Calculated properties

HSE06 run on monoclinic Sn₃Pd₈ (C2/m, No. 12) finished: cell volume per atom = 16.2 Å³/atom
r2SCAN+D3(BJ) run on monoclinic C₅H₁₀N₂O₆ (P2₁, No. 4), pressurized to 8 GPa finished: cell volume per atom = 6.9 Å³/atom; vs expt.: C5H10N2O6 (P21) at ambient pressure: volume = 9.01 Å³/atom (80 K, diffraction)
GFN1-xTB (tight binding) run on tetragonal Pb₄CdSe₅ (I4/mmm, No. 139) finished: cell volume per atom = 26.0 Å³/atom
SevenNet-0 (machine-learned potential) run on CrFe2Ni5 (I4/mmm), -2% biaxial strain in the (001) plane finished: cell volume per atom = 10.9 Å³/atom
PBEsol run on Ag2HfSeO6 (R3) finished: cell volume per atom = 12.8 Å³/atom
PBEsol run on Sn2ZnBi2 (I4/mmm) finished: cell volume per atom = 28.4 Å³/atom
PET-MAD-S 1.6 (machine-learned potential) run on monoclinic Cu₂CaSiSe₃Te (Cm, No. 8), Cm configuration, 44% heteroatomic pairs (remark: doubtful) finished: cell volume per atom = 24.3 Å³/atom
EAM (force field) run on Ta4Mo3 (I4/mmm), -1% uniaxial strain along [100] finished: cell volume per atom = 16.9 Å³/atom